Q: What does GFN1-xTB (tight binding) give for In2GaAlP4 [Cm] (-3.6% biaxial strain in the (100) plane)?
A: The average volume per atom is 22.7 Å^3/atom.

Q: What does Stillinger-Weber (force field) give for mercury selenide (HgSe) [P4₂/mnm]?
A: The average volume per atom is 30.3 Å^3/atom.
Experimentally, HgSe (F-43m) has a volume of 27.98 Å³/atom (diffraction).

Task: estimate the OFR2 result for NiPd₂Sc₃ [P4/mmm] (under uniaxial strain of -1% in the [110] direction).
Answer: average volume per atom 16.8 Å^3/atom

Q: What does DFT-LDA give for Mo₂Si [P4/nmm]?
A: The average volume per atom is 14.5 Å^3/atom.

Task: estimate the MACE-MPA-0 (machine-learned potential) result for As₃Bi₅SbSe₃ [Cm] (remark: doubtful: it relaxed to a cell whose proportions differ from the given one's by over 8%).
Answer: average volume per atom 28.7 Å^3/atom

Q: What does DFT (PBEsol) give for Ge₂LaPdSn [I4mm]?
A: The average volume per atom is 21.6 Å^3/atom.

Q: What does vdW-DF2 give for BaCa₂Sb₂Sr [I4mm]?
A: The average volume per atom is 38.2 Å^3/atom.

Q: What does vdW-DF3-opt1 give for CaCdO₂ [P4/mmm]?
A: The average volume per atom is 13.2 Å^3/atom.

Task: estimate the r2SCAN meta-GGA result for PdSn₂ [Fm3̄m].
Answer: average volume per atom 22.8 Å^3/atom
Experiment gives PdSn2 (I41/acd) a volume of 21.37 Å³/atom (diffraction).

Q: What does DFT-LDA give for BiCuSnTe [R3m]?
A: The average volume per atom is 30.0 Å^3/atom.

Task: estimate the HSE06 hybrid DFT result for N₄Nb₂TiW [Pmm2].
Answer: average volume per atom 10.0 Å^3/atom

Q: What does DFT (PBEsol) give for Ag₃Se₄Ti [P4̄3m]?
A: The average volume per atom is 28.4 Å^3/atom.

Q: What does DFT (PBEsol) give for LiMgPdSn-type CoCrFeGa?
A: The average volume per atom is 11.2 Å^3/atom.

Task: estimate the r2SCAN meta-GGA result for Cu₃S₄Ti [P4̄3m].
Answer: average volume per atom 20.2 Å^3/atom

Task: estimate the r2SCAN meta-GGA result for Ag₃Pd [P6₃/mmc].
Answer: average volume per atom 16.6 Å^3/atom

Task: estimate the DFT-LDA result for InS [Pnnm] (-4.5% biaxial strain in the (010) plane) (remark: doubtful: it relaxed to a cell whose proportions differ from the given one's by over 8%).
Answer: average volume per atom 21.0 Å^3/atom
In experiments on unstrained InS (Pnnm), the volume is 23.29 Å³/atom (diffraction).